compound, symmetry, theory, mean atomic volume [Å3/atom], experiment
Mo₄Gd₄O₁₁, No. 55, r2SCAN, 12.9, "volume 12.93 Å³/atom (293 K, diffraction)"
Sr₂SiO₄, No. 62, HSE06, 16.1, -
Li2Sn2S3, C2/m, r2SCAN+rVV10, 24.4, -
Ba6Rh, Pnma, r2SCAN, 57.9, -
Sr3Ga3TaSi2O14, P321, r2SCAN+rVV10, 13.1, volume 13.15 Å³/atom (diffraction)
InCuSm, No. 189, r2SCAN, 21.7, -
Zn₈Fe₄SbO₃₂P₇, No. 1, r2SCANh, 12.3, -
CrBaF₅, No. 19, r2SCAN+rVV10, 13.6, -
PbCN₂, No. 166, r2SCAN+rVV10, 17.1, PbCN2 (Pna21): volume 15.75 Å³/atom (diffraction)
In₂Hg₃Se₆, No. 5, r2SCAN+rVV10, 28.3, -
Aurivillius-phase W₂Bi₂O₉, No. 60, r2SCAN+rVV10, 13.3, "volume 13.41 Å³/atom (298 K, diffraction)"
Ta₆BaO₁₆, No. 38, r2SCAN, 13.1, -
Ru₂B₃, No. 194, r2SCAN, 9.4, volume 9.36 Å³/atom (diffraction)
Gd2SBr2, R-3m, r2SCAN+rVV10, 26.7, -
Hf4Al3, P6/mmm, r2SCAN+rVV10, 18.9, -
Pt₆LaB₂, No. 166, r2SCAN, 15.8, -
Ru₂Y₅, No. 15, r2SCAN, 26.1, -
Al₄Ca, No. 139, r2SCAN+rVV10, 20.9, -
MoSi2-type Au2Al, I4/mmm, r2SCAN, 16.4, -
Sn₂GaNb₅, No. 140, r2SCAN+rVV10, 18.2, volume 18.13 Å³/atom (diffraction)
TiHg₇Rb₁₆F₃₂, No. 123, r2SCAN0, 21.0, -
ordered BTe₀.₀₆₂₅Se₀.₉₃₇₅, No. 8, r2SCAN+D4, 16.7, -
NiBe₃₁O₃₂, No. 42, r2SCAN, 7.2, -
HgTb₅Se₄, No. 87, r2SCAN+rVV10, 24.7, -